Calculated properties

crystal & space group & case & method & average volume per atom [Å³ per atom] & observed \\
\hline
BaBi₂Sc₂O₇ & R32, no. 155 & - & DFT-r2SCAN & 20.3 & - \\
RuSn2 & I4/mcm & - & DFT-PBEsol & 19.2 & volume 19.37 Å³/atom (diffraction) \\
Ru₅Pt₂Si₂Ge₂ & P3m1, no. 156 & at 20 GPa & DFT-r2SCAN & 13.6 & - \\
ScTi₂VO₆ & R3, no. 146 & R3 order with 25% unlike pairs & PET-OMat-S (machine-learned potential) & 11.1 & - \\
Mo₃Ru₃Ga₂ & R3m, no. 160 & - & DFT-r2SCAN & 14.4 & - \\
CoNi2Pd2 & I4/mmm & - & optPBE-vdW & 12.9 & - \\
RaPtCl6 & R-3m & -0.75% biaxial strain in the (0001) plane & DFT-PBEsol & 25.4 & - \\
C₄H₁₂F₄O₂Te₂Sn₂ & P-1, no. 2 & - & rVV10 & 12.5 & - \\
V₁₁Mo & Immm, no. 71 & -0.75% uniaxial strain along [010] & DFT-r2SCAN & 13.4 & - \\
Co₂PdSiO₄ & Fmm2, no. 42 & - & DFT-PBEsol & 11.3 & - \\
CaPtPdGe2 & I-4m2 & - & PET-OMat-S (machine-learned potential) & 19.4 & - \\
magnesium telluride & F-43m, no. 216 & - & SevenNet-0 (machine-learned potential) & 34.5 & MgTe (P63mc): volume 32.42 Å³/atom (diffraction) \\
BaMg₆Cu₂Au₂ & Amm2, no. 38 & - & DFT-r2SCAN & 21.0 & - \\
Ag₂MnSeO₆ & R3, no. 146 & spins parallel & BLYP & 13.2 & - \\
hafnium disulfide & P4₂/nmc, no. 137 & - & PBEsol+SOC & 19.6 & - \\
AuTaS₃ & Cmcm, no. 63 & at 8 GPa & DFT-PBEsol & 16.7 & - \\
CoPt6Sn & P4/mmm & -1% biaxial strain in the (001) plane & N12 & 15.1 & - \\
C30H32N2O2 & P-1 & at 1 GPa & PET-MAD-S 1.6+D3(BJ) (machine-learned potential) & 8.0 & C30H32N2O2 (P-1) at ambient pressure: volume 9.14 Å³/atom (293 K, diffraction) \\
Mg2Al & P21/m & - & DFT-r2SCAN & 20.4 & - \\
Mn₂Pd₃Au₃ & Pmmm, no. 47 & - & SOGGA11 & 16.1 & - \\
Ge3S4Te2 & C2/m & - & r2SCAN+D3(BJ) & 24.3 & - \\
HfSn₂Se₆ & R-3, no. 148 & +2% biaxial strain in the (0001) plane & HSE06+D3 & 27.4 & - \\
Ta2Mo3 & I4/mmm & - & DFT-HSE06 & 16.3 & - \\
Pd3AuSn2Sb6 & R-3 & - & DFT-PBEsol & 23.1 & - \\
Nb₆Pt₇ & R-3m, no. 166 & - & DFT-r2SCAN & 16.7 & - \\
chalcopyrite-type zinc tin antimonide & - & -2% biaxial strain in the (110) plane & DFT-r2SCAN & 30.7 & - \\
Nb₃WCo₂Ge₃ & Amm2, no. 38 & - & DFT-PBEsol & 14.5 & - \\
rocksalt zinc oxide & Fm-3m, no. 225 & -0.75% uniaxial strain along [001] & DFT-PBEsol & 9.7 & unstrained ZnO (P63mc): volume 11.90 Å³/atom (293 K, diffraction) \\
TiNbCo₂Cu & Pmc2₁, no. 26 & - & DFT-r2SCAN & 13.4 & - \\
Ba₂TaO₄ & I4/mmm, no. 139 & +0.8% uniaxial strain along [001] & MACE-MPA-0 (machine-learned potential) & 17.0 & - \\
Si₄NbC₃N₂ & R-3m, no. 166 & - & DFT-PBEsol & 8.9 & - \\
dicobalt nitride & P-31m, no. 162 & - & DFT-r2SCAN & 8.9 & Co2N (Pnnm): volume 9.52 Å³/atom (diffraction) \\